First-principles data

According to HISS+SOC, In7N3Sb4 (space group R3) (at 2 GPa) has a volume of 23.4 Å³ per atom. At the HSE06 level, NbTa2W3 (space group Cmmm) shows a volume of 16.7 Å³ per atom. According to PET-OMat-S (machine-learned potential), Ti4MoWAl6 (space group C2/m) (+1.6% uniaxial strain along [010]) has a volume of 15.9 Å³ per atom. According to r2SCAN+rVV10, H6IrNaPb (space group F-43m) has a volume of 11.2 Å³ per atom. At the PBEsol level, Na3Ag2AuC6 (space group C2/m) shows a volume of 18.1 Å³ per atom. According to rVV10, ordered SbNTe0.5Se0.5 (space group P-1) has a volume of 33.0 Å³ per atom. At the r2SCAN level, ordered YInSe0.5S2.5 (space group P1) shows a volume of 24.5 Å³ per atom. At the r2SCAN level, In4NP2As (space group Cm) shows a volume of 23.4 Å³ per atom. According to optPBE-vdW, Sn7Ge3Si2 (space group P3m1) has a volume of 30.8 Å³ per atom. According to Stillinger-Weber (force field), ordered HgS0.8Se0.2 (space group Imm2) has a volume of 25.7 Å³ per atom. According to MACE-MPA-0 (machine-learned potential), CaLaPdAg (space group F-43m) has a volume of 25.3 Å³ per atom. According to rSCAN, RbTaN2 (space group R-3m) has a volume of 14.6 Å³ per atom. According to PBEsol, AuKS (space group Cmcm) has a volume of 26.9 Å³ per atom. In the lab, it shows a volume of 26.89 Å³/atom (diffraction). At the r2SCAN level, ordered Cd0.5Zn0.5Te (space group P-4m2) shows a volume of 31.8 Å³ per atom. According to r2SCAN, TaV (space group P4/nmm) (4 + 4 superlattice) has a volume of 15.8 Å³ per atom. According to r2SCAN+rVV10, 3R-MoTe2 (space group R3m) (+1.5% biaxial strain in the (0001) plane) has a volume of 26.4 Å³ per atom. In experiments on unstrained MoTe2 (P63/mmc), the volume is 24.96 Å³/atom (diffraction). At the SevenNet-0+D3(BJ) (machine-learned potential) level, BaO3 (space group Aea2) shows a volume of 17.0 Å³ per atom. According to PBEsol, AlCu (space group P4_2/mmc) has a volume of 13.2 Å³ per atom. In experiments on AlCu (C2/m), the volume is 14.03 Å³/atom (diffraction). At the HSE12s level, Ba2Bi2O2S3 (space group C2/m) shows a volume of 24.8 Å³ per atom. At the PBEsol+D3(BJ) level, Se2Si (space group C222_1) (remark: doubtful: it relaxed to a cell whose proportions differ from the given one's by over 8%) shows a volume of 26.6 Å³ per atom. As measured, Se2Si (Ibam) has a volume of 28.25 Å³/atom (diffraction). According to HSEsol, CGe4Pb (space group P3m1) has a volume of 19.7 Å³ per atom. According to MACE-MPA-0 (machine-learned potential), Ba3O7Sr4 (space group Immm) has a volume of 19.4 Å³ per atom. At the WC level, As2CaIn2 (space group R-3m) shows a volume of 26.7 Å³ per atom. At the LDA level, Au5Ta (space group C2/m) (at 6 GPa) shows a volume of 16.3 Å³ per atom.